With DFT (PBEsol), we obtain for KAg<sub>2</sub>InCl<sub>6</sub> (space group R-3, rhombohedral) a volume per atom of 28.2 A^3/atom.
With SevenNet-l3i5 (machine-learned potential), we obtain for MgSc<sub>2</sub>In (space group Fm-3m, cubic) a volume per atom of 22.6 A^3/atom.
Calculations on SrAu2P (space group I-4m2) with PET-OMat-S (machine-learned potential) yield a volume per atom of 23.5 A^3/atom.
With DFT (r2SCAN), we obtain for Zr4C5 (space group I4/m) a volume per atom of 14.5 A^3/atom.
Calculations on ScPtPdIn (space group F-43m) with MACE-MPA-0 (machine-learned potential) yield a volume per atom of 17.9 A^3/atom.
With vdW-DF3-opt2, we obtain for Ba<sub>2</sub>CdH<sub>6</sub> (space group Fm-3m, cubic) a volume per atom of 14.9 A^3/atom.
With PET-OMat-S (machine-learned potential), we obtain for LiNi<sub>2</sub>P<sub>2</sub> (space group I4/mmm, tetragonal) a volume per atom of 13.0 A^3/atom. As measured, it has a volume of 13.04 Å³/atom (diffraction).
Calculations on AgAl (space group P2<sub>1</sub>3, cubic) with OFR2 yield a volume per atom of 16.3 A^3/atom. Measurements on AgAl (R-3m) find a volume of 17.18 Å³/atom (diffraction).